Calculated properties

formula & symmetry & functional & remark & result & experiment \\
\hline
monoclinic K4ReO4 & C2/m & r²SCAN & - & maximum magnetic moment on an individual atom 0.38 μ_B; magnetic polarization J 0.00 T; FM stabilisation energy against the most favourable competing order -2 meV per magnetic atom & - \\
tetragonal Ni31Ga & I4/mmm & r²SCAN & - & maximum magnetic moment on an individual atom 0.82 μ_B; magnetic polarization J 0.75 T; absolute DOS spin polarization at E_F 76 %; FM stabilisation energy against the most favourable competing order 31 meV per magnetic atom & - \\
monoclinic Mn2As3O6Br & P2/c & r²SCAN+U+rVV10 & - & maximum magnetic moment on an individual atom 4.17 μ_B; magnetic polarization J 0.00 T; FM stabilisation energy against the most favourable competing order -12 meV per magnetic atom & - \\
C36 MgNi2 & P63/mmc & r²SCAN & the magnetic order is undecided & maximum magnetic moment on an individual atom 0.37 μ_B; magnetic polarization J 0.17 T; absolute DOS spin polarization at E_F 42 %; FM stabilisation energy against the most favourable competing order 0.0 meV per magnetic atom & - \\
hexagonal Fe3Sn & - & r²SCAN & - & maximum magnetic moment on an individual atom 2.78 μ_B; magnetic polarization J 1.64 T; absolute DOS spin polarization at E_F 31 %; FM stabilisation energy against the most favourable competing order 49 meV per magnetic atom & ordered moment = 2.27 μB (D0_19, for Fe, 77 K), saturation magnetisation = 1.48 T (300 K) \\
rhombohedral Li24PtNb7O32 & R3m & r²SCAN & the magnetic order is undecided & maximum magnetic moment on an individual atom 0.31 μ_B; magnetic polarization J 0.02 T; FM stabilisation energy against the most favourable competing order 0.0 meV per magnetic atom & - \\
tetragonal Mn8Co & I4/mmm & r²SCAN & - & maximum magnetic moment on an individual atom 3.79 μ_B; magnetic polarization J 0.00 T; absolute DOS spin polarization at E_F 0.00 % & - \\
rhombohedral Fe3Co2 & R-3m & r²SCAN & - & maximum magnetic moment on an individual atom 3.00 μ_B; magnetic polarization J 2.47 T; absolute DOS spin polarization at E_F 37 %; FM stabilisation energy against the most favourable competing order 231 meV per magnetic atom & Co0.4Fe0.6 (alloy): saturation magnetisation = 2.43 T (film, electrodeposited with boron reducer, annealed at 200 C) \\
Sr4Mg4Co3Sn(PO4)8 & P1 & r²SCANh & the magnetic order is undecided & maximum magnetic moment on an individual atom 2.60 μ_B; magnetic polarization J 0.06 T; FM stabilisation energy against the most favourable competing order -1 meV per magnetic atom & - \\
monoclinic Ca7Zr4VO16 & Cm & r²SCAN & the magnetic order is undecided & maximum magnetic moment on an individual atom 2.22 μ_B; magnetic polarization J 0.10 T; FM stabilisation energy against the most favourable competing order -1 meV per magnetic atom & - \\
trigonal Zr2CoCuSn2 & P3m1 & r²SCAN & - & maximum magnetic moment on an individual atom 0.75 μ_B; magnetic polarization J 0.00 T; absolute DOS spin polarization at E_F 0.00 %; FM stabilisation energy against the most favourable competing order -7 meV per magnetic atom & - \\
hexagonal MgCoOS & P63mc & r²SCAN+rVV10 & - & maximum magnetic moment on an individual atom 2.06 μ_B; magnetic polarization J 0.00 T; FM stabilisation energy against the most favourable competing order -131 meV per magnetic atom & - \\
tetragonal VMo2O6 & P42/mnm & HSE & - & maximum magnetic moment on an individual atom 1.44 μ_B; magnetic polarization J 0.00 T; FM stabilisation energy against the most favourable competing order -11 meV per magnetic atom & - \\
SrCoRuO5 & P21/c & r²SCAN+U & - & maximum magnetic moment on an individual atom 1.79 μ_B; magnetic polarization J 0.00 T; FM stabilisation energy against the most favourable competing order -34 meV per magnetic atom & - \\
tetragonal Sr2FeNbO6 & I4/m & r²SCAN+U & - & maximum magnetic moment on an individual atom 4.02 μ_B; magnetic polarization J 0.00 T; FM stabilisation energy against the most favourable competing order -26 meV per magnetic atom & - \\
rhombohedral Mn3WO6 & R-3 & r²SCAN & - & maximum magnetic moment on an individual atom 4.04 μ_B; magnetic polarization J 0.00 T; FM stabilisation energy against the most favourable competing order -33 meV per magnetic atom & Mn3WO6 (Ni3TeO6-type, R3): ordered moment = 4.2 μB (for Mn, 5 K, neutron powder diffraction) \\
Magnéli phase V6O11 & - & r²SCAN+rVV10 & - & maximum magnetic moment on an individual atom 1.24 μ_B; magnetic polarization J 0.55 T; absolute DOS spin polarization at E_F 100 %; FM stabilisation energy against the most favourable competing order 13 meV per magnetic atom & - \\
tetragonal YCoSi & P4/nmm & r²SCAN & - & maximum magnetic moment on an individual atom 0.93 μ_B; magnetic polarization J 0.00 T; absolute DOS spin polarization at E_F 0.00 %; FM stabilisation energy against the most favourable competing order -17 meV per magnetic atom & - \\
cubic HfMn & Fd-3m & r²SCAN & the magnetic order is undecided & maximum magnetic moment on an individual atom 3.18 μ_B; magnetic polarization J 0.00 T; absolute DOS spin polarization at E_F 2 % & - \\
orthorhombic FeNi4 & Cmmm & r²SCAN & - & maximum magnetic moment on an individual atom 3.15 μ_B; magnetic polarization J 1.29 T; absolute DOS spin polarization at E_F 58 %; FM stabilisation energy against the most favourable competing order 30 meV per magnetic atom & FeNi4 (Fm-3m): saturation magnetisation = 1.06 T \\
tetragonal Zn4MnTe4Se & I-4 & r²SCAN+rVV10 & - & maximum magnetic moment on an individual atom 4.34 μ_B; magnetic polarization J 0.00 T; FM stabilisation energy against the most favourable competing order -5 meV per magnetic atom & - \\
α-Mn2O3 & Ia-3 & r²SCAN & the magnetic order is undecided & maximum magnetic moment on an individual atom 3.38 μ_B; magnetic polarization J 1.79 T; absolute DOS spin polarization at E_F 100 %; FM stabilisation energy against the most favourable competing order 3.3 meV per magnetic atom & Mn2O3 (Pbca): ordered moment = 3.5 μB (for Mn, 2 K, neutron powder diffraction) \\
monoclinic Ti6C2N & C2/m & r²SCAN & the magnetic order is undecided & maximum magnetic moment on an individual atom 0.06 μ_B; magnetic polarization J 0.03 T; absolute DOS spin polarization at E_F 36 %; FM stabilisation energy against the most favourable competing order 2 meV per magnetic atom & - \\
D03 Fe3Ga & - & r²SCAN & - & maximum magnetic moment on an individual atom 2.71 μ_B; magnetic polarization J 1.84 T; absolute DOS spin polarization at E_F 72 %; FM stabilisation energy against the most favourable competing order 113 meV per magnetic atom & ordered moment = 2.18 μB (for Fe, 298 K, site D) \\
Sc4Fe4Ge7 & I4/mmm & r²SCAN & - & maximum magnetic moment on an individual atom 2.34 μ_B; magnetic polarization J 0.00 T; absolute DOS spin polarization at E_F 0.00 %; FM stabilisation energy against the most favourable competing order -41 meV per magnetic atom & - \\
GaCrO3 & R-3 & r²SCAN & - & maximum magnetic moment on an individual atom 2.39 μ_B; magnetic polarization J 0.00 T; FM stabilisation energy against the most favourable competing order -49 meV per magnetic atom & - \\
Cu2NiTeO6 & I212121 & r²SCAN+U & - & maximum magnetic moment on an individual atom 1.68 μ_B; magnetic polarization J 0.11 T; FM stabilisation energy against the most favourable competing order -15 meV per magnetic atom & - \\
tetragonal Sr2TcO4 & I4/mmm & r²SCAN & - & maximum magnetic moment on an individual atom 1.47 μ_B; magnetic polarization J 0.00 T; FM stabilisation energy against the most favourable competing order -320 meV per magnetic atom & - \\
trigonal Ca7Mg4PdO12 & P3m1 & PBE0 & - & maximum magnetic moment on an individual atom 1.30 μ_B; magnetic polarization J 0.00 T & - \\
Mn3FeGe2 & Amm2 & r²SCAN & - & maximum magnetic moment on an individual atom 3.61 μ_B; magnetic polarization J 0.00 T; absolute DOS spin polarization at E_F 0.00 %; FM stabilisation energy against the most favourable competing order -30 meV per magnetic atom & - \\
trigonal Fe5Ge & P-3m1 & r²SCAN & - & maximum magnetic moment on an individual atom 2.79 μ_B; magnetic polarization J 2.09 T; absolute DOS spin polarization at E_F 47 %; FM stabilisation energy against the most favourable competing order 66 meV per magnetic atom & - \\
monoclinic La4Sc4BO10 & C2/m & r²SCAN & - & maximum magnetic moment on an individual atom 0.37 μ_B; magnetic polarization J 0.00 T; FM stabilisation energy against the most favourable competing order -34.9 meV per magnetic atom & - \\